DFT results

Q: What does DFT-HSE06 give for β-Si3N4 (under biaxial strain of -2.4% in the (0001) plane)?
A: The theoretical smallest direct gap is 5.670 eV.
As measured, unstrained Si3N4 (c (cubic), Fd-3m) has a band gap of 4.8 eV.

Q: What does r²SCAN+rVV10 give for Al2B4N3As3 [Amm2]?
A: The mass per unit volume is 3.317 g/cm³, the average nearest-neighbour interatomic distance is 1.697 Å, the a is 6.940 Å, the lattice constant b is 3.176 Å, the unit-cell edge length c is 16.54 Å and the average distance from the As site to its first coordination shell is 1.923 Å.

Task: estimate the DFT-PBE result for ordered Hf0.25Zr0.5Ti0.25O2 [Cm].
Answer: theoretical smallest direct gap 3.075 eV

Q: What does DFT-PBE give for a 2D slab of GaInSeTe2 (remark: doubtful: the cell's symmetry or starting geometry may have kept it from a lower structure)?
A: The DOS within ~0.2 eV of EF is 0.216 states/eV per atom.

Q: What does r²SCAN0 give for InBPSb [R3m]?
A: The theoretical smallest direct gap is 1.929 eV.

Q: What does DFT (LDA) give for Rh2NiO4 [Fd-3m] (remark: not the ground state)?
A: The theoretical bandgap is 0.0 eV.

Task: estimate the PBE+D3(BJ) result for ReMo3S6Se2 [Cm] (under biaxial strain of -0.75% in the (100) plane).
Answer: volume 18 Å^3/atom

Q: What does PET-OMAD-S (machine-learned potential) give for TaGe2 [I4/mmm]?
A: The lowest zone-center optical phonon frequency (negative if imaginary) is 152.6 cm⁻¹.

Q: What does DFT-PBEsol give for ordered Ge0.25Si0.75 [P3m1] (1 GPa)?
A: The lowest zone-center optical phonon frequency (negative if imaginary) is 77.29 cm⁻¹.

Task: estimate the PBE+D3(BJ) result for TiSnSSe3 [P3m1].
Answer: ΔEf -0.8 eV per atom

Q: What does LAK give for BiLaK [I4/mmm] (remark: doubtful: it includes the strain energy of another functional's geometry)?
A: The ΔEf is -0.6 eV per atom.

Q: What does DFT-PBE give for BAl6PAs6 [Imm2]?
A: The volume is 22 Å^3/atom.

Task: estimate the PET-OMAD-S (machine-learned potential) result for MgAg2Sc [Fm-3m] (under biaxial strain of -2.4% in the (110) plane).
Answer: ΔE vs. the undeformed cell 10.21 meV/atom and average in-plane stress (tensile positive) -3.961 GPa

Task: estimate the DFT-r2SCAN result for WZrS4 [P-6m2].
Answer: theoretical bandgap 0.0 eV

Task: estimate the DFT-PBEsol result for wurtzite LiF [P63mc] (-1% biaxial strain in the (11-20) plane).
Answer: static k value 4
As measured, unstrained LiF (Fm-3m) has a static permittivity of 9 (298 K, dc).

Q: What does PET-OMat-S (machine-learned potential) give for CoSr2TeO6 [I4/m] (remark: without LO-TO splitting)?
A: The top zone-centre optical mode is 677 cm⁻¹.
When CoSr2TeO6 (P21/c) is measured, the highest zone-centre phonon is 753 cm⁻¹ (powder, 295 K, unpolarised Raman scattering).

Task: estimate the DFT-HSE06 result for Ag4NBr [P-43m].
Answer: theoretical bandgap 1.2 eV

Task: estimate the DFT (LDA) result for a 2D slab of WSTe (remark: doubtful).
Answer: E_vac − E_VBM 4.4 eV

Q: What does MACE-MPA-0 (machine-learned potential) give for rock salt LiBr [Fm-3m]?
A: The Voigt–Reuss–Hill shear modulus is 15.99 GPa, the Young's modulus (Voigt–Reuss–Hill average) is 39.84 GPa, the elastic stiffness constant C11 is 42.17 GPa, the elastic stiffness constant C12 is 18.05 GPa, the elastic stiffness constant C44 is 19.32 GPa and the VRH Poisson's ratio is 0.245.
In experiments on it, the shear modulus is 15.02 GPa (NaCl structure, polycrystal, 298 K, Voigt-Reuss-Hill average of single-crystal constants, from single-crystal elastic constants), the Young's modulus is 37.67 GPa (NaCl structure, polycrystal, 298 K, Voigt-Reuss-Hill average of single-crystal constants, from single-crystal elastic constants), the C11 is 39.4 GPa (rocksalt), the C12 is 18.8 GPa (rock salt, single crystal), the C44 is 19.1 GPa (single crystal, 298 K) and the Poisson's ratio is 0.259 (rock salt, 300 K, Hill average of single-crystal elastic constants, ultrasonic pulse).

Q: What does PET-OMat-S (machine-learned potential) give for VTiW2O8 [Immm] (under biaxial strain of +1.2% in the (001) plane) (remark: not the ground state; doubtful: it relaxed to a cell whose proportions differ from the given one's by over 8%)?
A: The ΔE vs. the undeformed cell is 5.107 meV/atom and the average in-plane stress (tensile positive) is 5.761 GPa.

Q: What does MACE-MPA-0 (machine-learned potential) give for ScYAs2 [P4/mmm]?
A: The lowest zone-center optical phonon frequency (negative if imaginary) is 83.12 cm⁻¹.

Q: What does PET-MAD-S 1.6 (machine-learned potential) give for ordered BaZr0.5Ti0.5O3 [P4/mmm] (under biaxial strain of +1% in the (100) plane)?
A: The volume is 14 Å^3/atom.

Task: estimate the rev-vdW-DF2 result for ReMoSe4 [P-6m2].
Answer: volume 20 Å^3/atom

Q: What does DFT-PBEsol give for MoNb2HfSi4 [Pmmm] (10 GPa)?
A: The DOS within ~0.2 eV of EF is 0.525 states/eV per atom.